{"formula": "cesium strontium phosphide (CsSrP)", "sg": "No. 129", "xc": "PET-OMat-S+D3(BJ) (machine-learned potential)", "modulus of rigidity (Hill average) [GPa]": 8.41, "VRH Young's modulus [GPa]": 22.15, "elastic constant C11 [GPa]": 36.15, "elastic constant C12 [GPa]": 8.96, "elastic constant C13 [GPa]": 13.51, "elastic constant C33 [GPa]": 37.37}
{"formula": "intermetallic V3CoIr2", "sg": "No. 12", "xc": "MACE-MPA-0 (machine-learned potential)", "modulus of rigidity (Hill average) [GPa]": 97.42, "VRH Young's modulus [GPa]": 257.8, "highest zone-center phonon frequency of the computed cell [cm^-1]": 238.2, "Hill-averaged Poisson ratio": 0.323, "aggregate compressional wave velocity V_P [km s⁻¹]": 5.449, "transverse sound velocity v_t of the polycrystalline aggregate [km s⁻¹]": 2.787}
{"formula": "WC-type NbN", "case": "2.5 GPa", "xc": "PET-OMAD-S (machine-learned potential)", "modulus of rigidity (Hill average) [GPa]": 191.4, "VRH Young's modulus [GPa]": 475.3, "elastic constant C11 [GPa]": 527.4, "elastic constant C12 [GPa]": 183.2, "elastic constant C13 [GPa]": 164.2, "elastic constant C33 [GPa]": 697.0, "expt.": "NbN (hexagonal epsilon-NbN, P63/mmc) at ambient pressure: shear modulus 200.5 GPa (ceramic, 300 K, ultrasonic interferometry); NbN (ε, hexagonal, P63/mmc) at ambient pressure: Young's modulus 480 GPa"}
{"formula": "TlHSiF6", "sg": "P1", "xc": "PBEsol", "modulus of rigidity (Hill average) [GPa]": 3.80, "VRH Young's modulus [GPa]": 10.27, "Hill-averaged Poisson ratio": 0.351, "aggregate compressional wave velocity V_P [km s⁻¹]": 2.056, "transverse sound velocity v_t of the polycrystalline aggregate [km s⁻¹]": 0.986}
{"formula": "calcium magnesium selenide (CaMgSe2)", "sg": "No. 123", "xc": "PET-OMAD-S+D3(BJ) (machine-learned potential)", "modulus of rigidity (Hill average) [GPa]": 39.74, "VRH Young's modulus [GPa]": 98.39, "elastic constant C11 [GPa]": 113.6, "elastic constant C12 [GPa]": 51.59, "elastic constant C13 [GPa]": 22.49, "elastic constant C33 [GPa]": 142.6}
{"formula": "ordered Cd0.8Hg0.2S0.8Te0.2", "sg": "No. 119", "xc": "Stillinger-Weber (force field)", "modulus of rigidity (Hill average) [GPa]": 31.15, "VRH Young's modulus [GPa]": 79.33, "elastic constant C11 [GPa]": 100.2, "elastic constant C12 [GPa]": 31.38, "elastic constant C13 [GPa]": 42.33, "elastic constant C33 [GPa]": 92.46}
{"formula": "TaNbVN3", "sg": "Cm", "xc": "PET-OMAD-S (machine-learned potential)", "modulus of rigidity (Hill average) [GPa]": 206.9, "VRH Young's modulus [GPa]": 506.8, "Hill-averaged Poisson ratio": 0.225, "aggregate compressional wave velocity V_P [km s⁻¹]": 7.564, "transverse sound velocity v_t of the polycrystalline aggregate [km s⁻¹]": 4.508, "Debye temperature derived from elastic moduli [K]": 690.3}
{"formula": "ordered Ga2SeTe1.5S0.5", "sg": "No. 1", "xc": "PBEsol", "modulus of rigidity (Hill average) [GPa]": 18.52, "VRH Young's modulus [GPa]": 45.70, "highest zone-center phonon frequency of the computed cell [cm^-1]": 301.5, "ΔE_mix vs. Imm2 Ga2SeTe2 and Imm2 Ga2SeS2 [meV per atom]": 15.83, "Hill-averaged Poisson ratio": 0.233, "aggregate compressional wave velocity V_P [km s⁻¹]": 3.204}